DFT results

Experiment gives RuSe2 (Pa-3) an optical gap of 1.0 eV (300 K, direct).
Q: What does mTASK give for RuSe2 (Pa-3) (on the r2SCAN structure)?
A: The calculated band gap is 0.70 eV.

Q: What does HSEsol give for La<sub>3</sub>LuSe<sub>6</sub> (lanthanum lutetium selenide) (Pnnm)?
A: The formation energy is -2.27 eV/atom.

In experiments on IrSe2 (Pnma), the volume is 19.35 Å³/atom (diffraction).
Q: What does OFR2 give for iridium diselenide (IrSe<sub>2</sub>) (Pnma)?
A: The volume is 19.5 Å³/atom.

In experiments on SrCl2 (Fm-3m), the zone-centre TO phonon is 148 cm⁻¹ (fluorite, 298 K).
Task: estimate the rev-vdW-DF2 result for cubic strontium chloride.
Answer: TO phonon at Γ 142 cm⁻¹

When YF3 (Pnma) is measured, the formation enthalpy is -1718.8 kJ/mol (298 K).
Q: What does r²SCANh give for orthorhombic YF3 (Pnma)?
A: The formation energy is -4.54 eV/atom.

In the lab, Ni2MnIn (Fm-3m) shows a volume of 13.96 Å³/atom (diffraction).
Q: What does DFT (LDA) give for Ni2MnIn (Fm-3m)?
A: The volume is 12.7 Å³/atom.

In experiments on Mn2Sb (P4/nmm), the formation enthalpy is -7.8 kcal/mol (298 K).
Q: What does MACE-MPA-0 (a learned potential that was trained on PBE), at its own relaxed structure and not DFT's give for tetragonal Mn2Sb (P4/nmm)?
A: The formation energy is 0.10 eV/atom.

When RhGa3 (P42/mnm) is measured, a = 6.481, c = 6.527 Å (powder XRD).
Q: What does DFT-PBEsol give for intermetallic RhGa<sub>3</sub> (P4<sub>2</sub>/mnm)?
A: The lattice constant a is 6.462 Å and the lattice constant c is 6.542 Å.

Task: estimate the r²SCAN0 result for tetragonal bismuth oxide iodide (remark: without LO-TO splitting).
Answer: highest zone-center phonon 477 cm-1

As measured, LaBr3 (P63/m) has a volume of 30.98 Å³/atom (diffraction).
Task: estimate the MACE-MPA-0 (a learned potential that was trained on PBE), at its own relaxed structure and not DFT's result for hexagonal LaBr3 (P63/m).
Answer: volume 32.4 Å³/atom

As measured, FeSiO3 (Pbca) has a bulk modulus of 101 GPa (295 K, Voigt-Reuss-Hill average of measured elastic constants).
Task: estimate the HSEsol result for ferrous metasilicate orthopyroxene.
Answer: bulk modulus 90 GPa

Experimentally, In4Se3 (Pnnm) has a band gap of 0.65 eV (approximate).
Task: estimate the optB86b-vdW result for tetraindium triselenide (In<sub>4</sub>Se<sub>3</sub>) (Pnnm).
Answer: calculated band gap 0.07 eV

Q: What does hybrid DFT (HSE06) give for rocksalt ytterbium arsenide?
A: The magnetic moment is 0.33 μB/atom.

Q: What does G0W0 from r²SCAN give for SZO (SrZrO<sub>3</sub>) (Pnma) (single point on the r2SCAN geometry)?
A: The calculated band gap is 5.89 eV.

In the lab, BiI3 (R-3) shows a formation enthalpy of -151 kJ/mol (298 K).
Q: What does r²SCAN+D3 give for rhombohedral BiI3 (R-3)?
A: The formation energy is -0.52 eV/atom.

Experiment gives Ni2Si (Pnma) a formation enthalpy of -132 kJ/mol (anti-PbCl2 type, low-temperature form, 298 K).
Task: estimate the OFR2 result for Ni2Si (Pnma).
Answer: formation energy -0.53 eV/atom

In the lab, AgBiP2S6 (P-1) shows a = 6.383, b = 7.144, c = 9.537 Å (single crystal, 298 K, single-crystal X-ray diffraction, on the paper's own axes).
Q: What does revPBE give for AgBiP2S6 (P-1) (remark: it relaxed far from the starting structure)?
A: The lattice constant a is 6.640 Å, the lattice constant b is 9.553 Å, the lattice constant c is 11.257 Å, the cell angle α is 109.78 degrees, the cell angle β is 88.71 degrees and the cell angle γ is 96.48 degrees.

Q: What does HSEsol give for zinc selenite (ZnSeO<sub>3</sub>) (Pbca)?
A: The calculated band gap is 5.84 eV.

Q: What does HISS give for cubic boron antimonide (single point on the r2SCAN geometry)?
A: The calculated band gap is 1.45 eV.

In the lab, FeSO4 (orthorhombic) shows a formation enthalpy of -928 kJ/mol, or -1.6 eV/atom.
Q: What does BEEF-vdW, with its ensemble's spread give for iron(II) sulfate (FeSO<sub>4</sub>) (Pnma)?
A: The formation energy is -1.23 eV/atom.

Experimentally, MgO (Fm-3m) has a = 4.2 Å (periclase, fully sintered).
Task: estimate the optB88-vdW result for magnesia (MgO) (Fm-3m).
Answer: lattice constant a 4.230 Å

Experimentally, HfC (Fm-3m) has a formation enthalpy of -230.1 kJ/mol (298 K).
Task: estimate the B3LYP result for rock-salt HfC (Fm-3m).
Answer: formation energy -0.99 eV/atom

Q: What does DFT-PBEsol give for AlB2-type lutetium diboride (P6/mmm)?
A: The formation energy is -0.75 eV/atom.

Q: What does HSE06, corrected for spin-orbit coupling give for TiNiSb (titanium nickel antimonide) (F-43m)?
A: The calculated band gap is 0.00 eV.

Task: estimate the r²SCAN+D4 result for natalyite (VNaSi<sub>2</sub>O<sub>6</sub>).
Answer: formation energy -2.87 eV/atom

Experiment gives Mn3Sn (P63/mmc) a C33 of 165.3 GPa (hexagonal kagome, antiferromagnetic, single crystal, 300 K, resonant ultrasound spectroscopy), a C44 of 52 GPa (hexagonal kagome, antiferromagnetic, single crystal, 300 K, resonant ultrasound spectroscopy) and a C66 of 50.8 GPa (hexagonal kagome, antiferromagnetic, single crystal, 300 K, resonant ultrasound spectroscopy).
Task: estimate the AM05 result for intermetallic Mn<sub>3</sub>Sn (P6<sub>3</sub>/mmc).
Answer: elastic constant C33 318 GPa, elastic constant C44 35.4 GPa and elastic constant C66 89.3 GPa

Task: estimate the QSGW with the vertex result for InBa<sub>3</sub>S<sub>4</sub>Cl (I4/mcm) (geometry: r2SCAN-rVV10).
Answer: calculated least direct gap 5.03 eV

Experimentally, CrTe2 (P-3m1) has a = 3.782, c = 6.02 Å (single crystal, 120 K, single-crystal X-ray diffraction).
Task: estimate the DFT (r2SCAN) result for 1T-chromium ditelluride.
Answer: lattice constant a 3.855 Å and lattice constant c 6.247 Å

Measurements on MnGeO3 (Pbca) find a volume of 12.20 Å³/atom (diffraction).
Q: What does r²SCAN+D3 give for MnGeO3 (Pbca) (remark: D3 may have made this false)?
A: The volume is 12.1 Å³/atom.

In experiments on ZrW2O8 (P213), the volume is 17.44 Å³/atom (diffraction).
Q: What does PBE+U give for cubic zirconium tungstate (P2<sub>1</sub>3)?
A: The volume is 18.2 Å³/atom.

In the lab, Zn2Zr (Fd-3m) shows a saturation moment per atom of 0.04 μB (ground state).
Q: What does hybrid DFT (HSE06) give for MgCu2-type Zn<sub>2</sub>Zr?
A: The magnetic moment is 0.39 μB/atom.

As measured, WSe2 (P63/mmc) has a band gap of 1.2 eV (indirect).
Q: What does r²SCANh give for 2H-tungsten diselenide?
A: The calculated band gap is 1.80 eV.